compound & symmetry & case & experiment & method & calculated band gap [eV] \\
\hline
sodium bismuth sulfide (NaBiS$_2$) & R-3m & (11-20) face, 16.1 Å thick film & NaBiS2 (alloy, Fm-3m): band gap = 1.4 eV (nanostructure, optical absorption) & HSE & 2.2 \\
beta-NaFeO2-type MgSiN$_2$ & - & - & band gap = 5.6 eV (wurtzite-type superstructure, orthorhombic, powder, X-ray absorption and emission spectroscopy) & GGA-PBEsol & 4.1 \\
cadmium zinc chloride (Cd$_2$ZnCl$_6$) & C2/m & isolated sheet, thickness of 2 layers & - & HSE06@PBE & 5.2 \\
YZnPO & R-3m & - & - & GGA-PBE & 1.3 \\
MgCdSSe & R3m & - & - & PBE0@PBE & 3.2 \\
SbVTe$_2$Se$_2$ & - & isolated sheet & - & WC & 0.0 \\
1T-NiTe2 & P-3m1 & (10-10) surface, 13.3 Å film & bulk NiTe2 (P-3m1): band gap = 0 eV (a metal, no gap) & r2SCAN+rVV10 & 0.0 \\
scandium aluminum nitride (Sc$_2$AlN$_3$) & - & (10-10)-oriented slab, approximately 8 Å thick, {211} in cubic notation, with gallium replacing the outermost scandium & - & HSE & 0.9 \\